At the GLLB-SC level, BaSi6N8 [Imm2, No. 44] ((100)-plane biaxial strain: +1%) shows an average electron effective mass of 1.09 m0. At the PBEsol level, antifluorite potassium hexabromoplatinate(IV) shows an average electron effective mass of 0.41 m0. Experimentally, MgSiO3 (P21/c) has a = 9.607, b = 8.815, c = 5.169 Å (299 K, X-ray powder diffraction, on the paper's own axes). Experimentally, unstrained MgSiO3 (clinoenstatite, P21/c) has a density of 3.2 g/cm³. According to PBEsol, clinoenstatite (magnesium metasilicate) [P21/c, No. 14] (uniaxial strain ε = +2.4% along [100]) has an a of 9.621 angstrom, a lattice parameter b of 8.752 angstrom, a lattice parameter c of 5.154 angstrom, a theoretical density of 3.164 g/cc, a nearest-neighbor distance averaged over all atoms of 1.703 angstrom and a shortest O nearest-neighbour distance of 1.599 angstrom. At the PBE level, In2YAlN4 [Cm, No. 8] shows a mean Y-site bond distance (CN = 4) of 2.241 angstrom. According to rev-vdW-DF2, PtReSe4 [P3m1, No. 156] (external pressure of 3 GPa) has an a of 3.583 angstrom, a lattice parameter c of 10.97 angstrom, a theoretical density of 9.489 g/cc, a nearest-neighbor distance averaged over all atoms of 2.519 angstrom, a shortest Re nearest-neighbour distance of 2.541 angstrom and a distance from rhenium to the furthest atom in its first coordination sphere of 2.544 angstrom. At the r2SCAN level, Fe3Co4Ni2Sn3 [P-3m1, No. 164] shows a V/N of 13 Å^3/atom. According to MACE-MPA-0+D3(BJ) (machine-learned potential), ordered MoS0.5Se1.5 [P-6m2, No. 187] ((0001)-plane biaxial strain: -1.5%) has a V/N of 19 Å^3/atom. At the PBE level, Mg2PdZn [P4/mmm, No. 123] shows a V/N of 17 Å^3/atom. At the PBEsol level, WReSe4 [Cm, No. 8] shows a calculated bandgap of 0.0 eV. Experimentally, unstrained SrRuO3 (Pnma) has a volume of 12.08 Å³/atom (diffraction). According to PBE, tetragonal SRO [I4/mcm, No. 140] ((100)-plane biaxial strain: -0.8%) has a V/N of 12 Å^3/atom. According to CHGNet 0.3.0 (machine-learned potential), InAl5N6 [Cm, No. 8] has a V/N of 11 Å^3/atom. According to PBEsol, TlCl (thallium chloride) [Cmcm, No. 63] ((100)-plane biaxial strain: +1%) (remark: without LO-TO splitting) has a top zone-centre optical mode of 105 1/cm. As measured, Ag2O (Pn-3m) has a volume of 17.98 Å³/atom (diffraction). According to PBE, cubic silver oxide [Pn-3m, No. 224] has a V/N of 19 Å^3/atom. At the PET-OMat-S (machine-learned potential) level, NbPtS2Se2 [P-6m2, No. 187] (remark: doubtful: it includes the strain energy of another functional's geometry) shows a ΔEf of -0.5 eV/atom. According to rSCAN, ScNbGe2 [Amm2, No. 38] (remark: doubtful: it includes the strain energy of another functional's geometry) has a ΔEf of -0.4 eV/atom. At the vdW-DF2 level, RuFe [R-3m, No. 166] (remark: not the ground state) shows a magnetic moment of 1.1 Bohr magnetons per atom. According to PBE, CuAu-ordered Al0.5Ga0.5As [P-4m2, No. 115] (remark: without LO-TO splitting) has a top zone-centre optical mode of 358 1/cm. At the PBEsol level, LiRhAl2 [Fm-3m, No. 225] shows a ΔEf of -0.7 eV/atom. According to HSE06@PBE, ordered Na0.5Li0.5BO2 [I-4, No. 82] (external pressure of 1.5 GPa) has a calculated smallest valence-to-conduction band gap at the same k-point of 8.696 eV. At the SevenNet-l3i5 (machine-learned potential) level, CrCoNi2B4 [Pm] shows a V/N of 8 Å^3/atom. According to revPBE, Fe2Co3Ni3 [P-4m2, No. 115] ((001)-plane biaxial strain: +2.25%) has a magnetic moment of 1.5 Bohr magnetons per atom. According to r2SCAN, famatinite-type Cu3AsSe4 (external pressure of 6 GPa) has a DOS within ~0.2 eV of EF of 0.188 states/eV per atom. At the PBEsol level, InScBN3 [Cm] shows a hole conductivity effective mass (directional harmonic mean) of 1.093 m0. According to r2SCANh, ScPb2SbO6 [P4/mmm, No. 123] (P4/mmm site ordering, fraction of unlike pairs = 67%) (remark: doubtful: it includes the strain energy of another functional's geometry) has a total energy with respect to the Fm-3m-ordered phase of 45.19 meV per atom. According to r2SCAN, Fe3Co2Ni7 [P-4m2, No. 115] ((001)-plane biaxial strain: +2.4%) has a DOS within ~0.4 eV of EF of 0.536 states/eV per atom, a spin polarisation near the Fermi level of -48.78 %, a maximum atom-resolved spin moment of 3.081 μ_B, an E_strain of 7.506 meV per atom and an average in-plane stress (tensile positive) of 4.476 GPa. At the PBE+U level, Li2Mn3TeO8 [P63mc, No. 186] shows a maximum atom-resolved spin moment of 4.170 μ_B. At the PBEsol level, CdRhGe3 [I4mm, No. 107] shows a DOS within ~0.2 eV of EF of 0.361 states/eV per atom, a direction-averaged ωp of 5.472 eV, an intraband plasma energy for polarisation parallel to the basal plane of 6.239 eV, a free-carrier plasma energy in the c direction of 3.462 eV, a direction-averaged ρλ of 13.58 10⁻¹⁶ Ω m² and a bulk resistivity × MFP, basal plane of 10.70 10⁻¹⁶ Ω m². According to PBEsol, SnNiPF [P4/mmm] has a bulk modulus K of 83 GPa. At the PBE level, Pb3Zr2TiO9 [Amm2, No. 38] (external pressure of 4 GPa) shows a V/N of 14 Å^3/atom. According to PBEsol, TiZrMoSi6 [P2, No. 3] has a DOS within ~0.2 eV of EF of 0.270 states/eV per atom. At the HSE06 level, ScAl5N6 [R3] shows a calculated smallest valence-to-conduction band gap at the same k-point of 5.255 eV. According to HSE06, ordered Mg0.5Zn0.5SnO3 [R3, No. 146] has a calculated smallest valence-to-conduction band gap at the same k-point of 3.876 eV.